InGaSbAs(11-20) slab [P3m1, no. 156], 4.3 Å thick film; PBEsol; surface energy 0.34 J/m2
GaInSb2 [P3m1, no. 156]; MACE-MPA-0 (machine-learned potential); volume 32.9 Å³/atom
Li3BiS3 [R3c, no. 161]; r2SCAN; calculated widest gap near the Fermi level 2.942 eV; calculated gap between filled and empty levels 2.942 eV
TiZr2N3 [P-3m1, no. 164]; AM05 (remark: doubtful: it includes the strain energy of another functional's geometry); formation energy -1.80 eV/atom
NbW3Se7S [Pm]; rev-vdW-DF2; formation energy -0.57 eV/atom
AlBN2(11-20) slab [P3m1, no. 156], 5.7 Å thick film; PBE; ionization potential 5.06 eV
WRuO4(100) slab [Cmmm, no. 65], 6.8 Å thick film; PBE; work function 5.51 eV
InGa2AlO6 [R3], neutral Ga vacancy (site 1 of 2), 40-atom cell, from the pure elements; PET-OMat-S (machine-learned potential); formation energy 8.14 eV
Bi2Sb2SeTe5, neutral Bi_Sb in a sheet, simulation box of 20 atoms; PBE0@PBE; calculated widest gap near the Fermi level 1.652 eV; calculated gap between filled and empty levels 1.652 eV
L10 NiFe [P4/mmm]; PBE; magnetic moment 1.60 μB/atom [measured: Fe0.5Ni0.5 (alloy, Fm-3m): saturation moment per atom 1.69 μB (experimental value quoted from Swartzendruber et al.)]
Ag3BO3 [R-3c]; PBE; lattice constant a 9.825 Å [measured: a = 9.878, c = 13.512 Å (diffraction)]
wolframite-type magnesium wolframate(010) slab, 17.3 Å thick film; PBE; calculated band gap 3.42 eV [measured: bulk MgWO4 (wolframite, P2/c): band gap 4.06 eV (direct, optical absorption)]
covellite copper(II) sulphide [P63/mmc, no. 194]; r2SCAN; density of states within about 0.4 eV of the Fermi level 0.325 states/eV per atom
Al2InGaO6 [P-3m1, no. 164], neutral V_O (next to 3 Al), 30-atom cell, chemical potentials of the pure elements; PBE; formation energy 6.05 eV
HgSb4 [P21/c, no. 14]; PBE; calculated band gap 0.23 eV
rutile MgF2 [P42/mnm]; LAK (remark: doubtful: it includes the strain energy of another functional's geometry); formation energy -3.95 eV/atom [measured: formation enthalpy -1124.2 kJ/mol, or -3.8839 eV/atom (sellaite, 298.15 K)]
In2Ga3AlN6 [P3m1, no. 156], Zn_In (site 2 of 2), 1-in-8 replacement; PBEsol; substitution energy 0.55 eV
BiSb7 [R3m, no. 160], neutral V_Sb (site 1 of 3), supercell size: 32 atoms, chemical potential limit: Sb-rich; LAK (remark: doubtful: it includes the strain energy of another functional's geometry); formation energy 1.30 eV
AlGa2As3(11-20) slab [P3m1, no. 156], 10.0 Å thick film; r2SCAN; electron affinity 4.23 eV
α-anhydrous magnesium sulfate; r2SCAN; volume 11.4 Å³/atom [measured: volume 11.03 Å³/atom (300 K, diffraction)]
orthorhombic tridymite (SiO2) [C2221], (110) surface, 4.4 Å film; PBE0@PBE; electron affinity 2.03 eV [measured: SiO2 (amorphous): electron affinity 0.9 eV (298 K)]
barium iron tantalate [P4/mmm, no. 123], N_O (next to 1 Fe and 1 Ta), 8.33% N substitution; PBEsol; lattice constant a 4.020 Å; lattice constant c 8.031 Å; mean distance from the doped site to its 2 nearest neighbours 1.907 Å; change in volume per atom -2.167 %
CoCuSbAs [P3m1, no. 156]; MACE-MPA-0 (machine-learned potential); formation energy -0.09 eV/atom
Li2ZrF6 [P-31m], (10-10) surface, 12.9 Å film; LDA; calculated band gap 6.65 eV